LiAg4Br5 (space group I4/m); vdW-DF-cx; hole mass (harmonic mean over directions): 0.906 m_e
Pb3ZnSn2Te6 (space group Amm2); DFT-PBEsol (remark: without LO-TO splitting); top optical phonon: 144 cm⁻¹
Sn3SiGe4 (space group R3m); DFT-PBEsol; lowest optical phonon at the zone centre (negative if imaginary): 31.78 cm⁻¹
YNiP2 (space group I-4m2); RPA@r2SCAN (remark: doubtful: it includes the strain energy of another functional's geometry); energy of formation: -1.07 eV per atom
Sc6CuP2 (space group P-62m); hybrid DFT (HSE06); bulk modulus: 88 GPa
Cu3O (space group P-31m), at 12 GPa; AM05; density of states within about 0.2 eV of the Fermi level: 0.223 states/eV per atom
MgBe3H4F4 (space group C2); r2SCAN0; theoretical band gap: 8.29 eV
Sc2Te2Se (space group Cc), +1.5% shear strain between [010] and [001]; GW (G₀W₀@HSE06); theoretical smallest direct gap: 1.749 eV
Fe8Al (space group I4/mmm); DFT-PBEsol; energy of formation: -0.08 eV per atom
CaAg2Ge2 (space group I4/mmm); WC; lowest optical phonon at the zone centre (negative if imaginary): 66.53 cm⁻¹
Ti4IrPd (space group P4/mmm); DFT-PBEsol (remark: without LO-TO splitting); top optical phonon: 335 cm⁻¹
Al3Co2 (space group P-3m1); DFT-PBEsol; theoretical band gap: 0.00 eV
ZrGa2 (space group P6/mmm); N12-SX; density of states within about 0.2 eV of the Fermi level: 0.143 states/eV per atom
Ni2AgAu (space group P2/m); SevenNet-0 (machine-learned potential); lowest optical phonon at the zone centre (negative if imaginary): -58.60 cm⁻¹
LaRuGeN (space group P4/nmm); DFT (LDA); volume: 16.6 Å³ per atom
CuAu-ordered GaAlAs2 (space group P-4m2); hybrid DFT (HSE06) (remark: doubtful: it includes the strain energy of another functional's geometry); energy of formation: -0.55 eV per atom
MgB2GeO6 (space group R-3), +3% biaxial strain in the (11-20) plane; r2SCAN+rVV10; energy relative to the unstrained cell: 16.29 meV/atom; mean in-plane stress, positive in tension: 9.469 GPa
Y2Mn2CoRuGe4 (space group C222); DFT-PBEsol (remark: without LO-TO splitting); top optical phonon: 307 cm⁻¹
Mo2Rh3Ag3 (space group Amm2); DFT-PBEsol; bulk modulus: 198 GPa
TaAgGa (space group P4/nmm); DFT (r2SCAN); density of states within about 0.2 eV of the Fermi level: 0.506 states/eV per atom; Drude plasma energy (mean over directions): 4.370 eV; Drude plasma energy (in the basal plane): 5.148 eV; Drude plasma energy (along c): 2.069 eV; resistivity times mean free path, ρλ (mean over directions): 13.72 10⁻¹⁶ Ω m²; resistivity times mean free path, ρλ (in the basal plane): 10.07 10⁻¹⁶ Ω m²
Ag4SnGe (space group P1); HSEsol; density of states within about 0.4 eV of the Fermi level: 0.280 states/eV per atom; energy of mixing from Ag2Sn and Ag2Ge in the C2/m structure: -1.759 meV/atom
Ca2Mg2SnGe (space group Imma); optB86b-vdW (remark: doubtful: it includes the strain energy of another functional's geometry); energy of formation: -0.58 eV per atom
Ta4GaGe (space group I422); hybrid DFT (HSE06); theoretical band gap: 0.00 eV
Zr2Te (space group P6_3/mmc); DFT-PBEsol (remark: without LO-TO splitting); top optical phonon: 236 cm⁻¹
cadmium selenide (space group P3_121); DFT-PBEsol (remark: doubtful: the cell may not be fully relaxed); mean distance to the nearest neighbour: 2.657 Å; lattice constant a: 4.212 Å
wurtzite cadmium telluride (space group P6_3mc), -0.5% uniaxial strain along [0001]; bond-order (force field); volume: 34.0 Å³ per atom [expt.: unstrained CdTe (F-43m): volume = 34.01 Å³/atom (diffraction)]
PbMgC2O6 (space group R-3), on the lattice of BaMgC2O6; DFT-PBEsol; theoretical smallest direct gap: 4.271 eV
LiMgBN2 (space group I-4m2); DFT-PBEsol (remark: without LO-TO splitting); top optical phonon: 1705 cm⁻¹
K4PdPtS4 (space group Cm); DFT-PBEsol; bulk modulus: 37 GPa
MgAuAgIn (space group F-43m); hybrid DFT (HSE06); bulk modulus: 84 GPa
Rh2ZnSi (space group P4/mmm); DFT-PBEsol; density of states within about 0.2 eV of the Fermi level: 0.344 states/eV per atom; mean Fermi velocity: 5.498 10⁵ m/s; shear modulus (Hill average): 76.05 GPa; Young's modulus (Hill average): 203.7 GPa; elastic constant C11: 365.0 GPa; elastic constant C12: 128.1 GPa
Cs2SrRuO6 (space group Fm-3m); PET-OMat-S (machine-learned potential); volume: 17.3 Å³ per atom